Simulation summary

1. dhcp La in P63/mmc, no. 194, started as P63/mmc: CHGNet 0.3.0 (machine-learned potential) volume per atom 37.7 Å3/atom; vs lab value: volume = 37.42 Å³/atom (diffraction)
2. Mg2SnO3 in Immm, no. 71: DFT-PBE volume per atom 12.2 Å3/atom
3. Cd2SnSe2Te in I4/mmm, no. 139: DFT (LDA) volume per atom 24.6 Å3/atom
4. B20 NiSi, -1.2% uniaxial strain along [001]: DFT-PBEsol volume per atom 11.1 Å3/atom; vs lab value: unstrained NiSi (Pnma): volume = 12.10 Å³/atom (diffraction)
5. ordered Cd0.25Zn0.75O in Pm, no. 6: MACE-MPA-0 (machine-learned potential) volume per atom 13.4 Å3/atom
6. NbO2 in I41/a, no. 88: DFT-PBE volume per atom 11.9 Å3/atom
7. Sr2MgWO6 in I4/m, +2% biaxial strain in the (001) plane: DFT-PBE volume per atom 13.0 Å3/atom
8. WNb3Se7Te in P3m1, +1.5% biaxial strain in the (0001) plane: r²SCAN+D3(BJ) volume per atom 22.9 Å3/atom
9. RuIr in P4/mmm, no. 123: revPBE volume per atom 14.2 Å3/atom
10. Al2PAs in P-4m2: WC volume per atom 21.7 Å3/atom
11. ordered Ba0.5Ca0.5TiO3 in P4/mmm, no. 123, +0.8% uniaxial strain along [110]: rigid-ion Morse (force field) volume per atom 12.2 Å3/atom
12. ordered Hf0.5Zr1.5CN in Cm, no. 8, -1.5% biaxial strain in the (001) plane: DFT (LDA) volume per atom 11.7 Å3/atom
13. Cd8S7Se in P3m1, +3% uniaxial strain along [1-100]: PBEsol+D3(BJ) volume per atom 24.9 Å3/atom
14. CuAu-ordered In0.5Ga0.5Sb in P-4m2, no. 115: DFT (LDA) volume per atom 30.3 Å3/atom
15. PdNiGe in P63/mmc, no. 194: MACE-MPA-0 (machine-learned potential) volume per atom 13.8 Å3/atom
16. ordered Zr0.25Ti0.75O2 in Cm, no. 8, +3% biaxial strain in the (010) plane: rigid-ion Morse (force field) volume per atom 12.7 Å3/atom